Calculated properties

* Zr2As (C2/m): r²SCAN volume per atom 20.4 Å3/atom
* copper niobium oxide (CuNbO₃) (C2/m): PBE net magnetization 0.00 μB/atom
* barium fluoride (BaF₂) (P4/nmm): PBE calculated bandgap energy 6.51 eV; vs expt.: BaF2 (Fm-3m): band gap 10.6 eV (probably a direct gap, at 298 K, by two-photon absorption)
* breathing pyrochlore CuInCr₄Se₈: r²SCAN calculated direct gap Eg^dir 0.19 eV
* Ti-Mo compound TiMo (Pm-3m): PBE volume per atom 15.8 Å3/atom
* radium manganese oxide (Ra₂MnO₄) (Fmm2): HSE06 calculated direct gap Eg^dir 2.00 eV, density 8.46 g cm⁻³
* yttrium boride (YB₉) (P-3m1), NSP calculation: r²SCAN volume per atom 8.7 Å3/atom
* Ag₂BiTeI₃ (Amm2): r2SCAN+D4 density 6.29 g cm⁻³
* rubidium molybdenum chloride (RbMoCl₃) (C2/c): r2SCAN+U+rVV10 density 3.32 g cm⁻³, E_hull (compound itself excluded from the hull) 128 meV per atom
* iridium indium iodide (IrIn₄I) (P4/nbm): r²SCAN volume per atom 29.7 Å3/atom
* samarium zirconium antimonide (SmZrSb) (I4/mmm): r²SCAN (remark: 4f moments left out) net magnetization 0.10 μB/atom
* CaP (P-62m): PBE formation enthalpy -1.12 eV atom⁻¹
* NaH2BCO5 (P21): G0W0 with the Bethe-Salpeter equation (from r2SCAN) G0W0-BSE energy of the first direct exciton 6.50 eV, calculated exciton binding energy Eb accounted for in the optical band gap 3.58 eV
* RbRu₂O₅F (I-4m2): r²SCAN formation enthalpy -1.46 eV atom⁻¹
* Rb-Au-Pb compound Rb₃AuPb₄ (Pmmn): HSE06 calculated direct gap Eg^dir 0.77 eV
* MgSn2F6 (P21/c): r²SCAN volume per atom 19.1 Å3/atom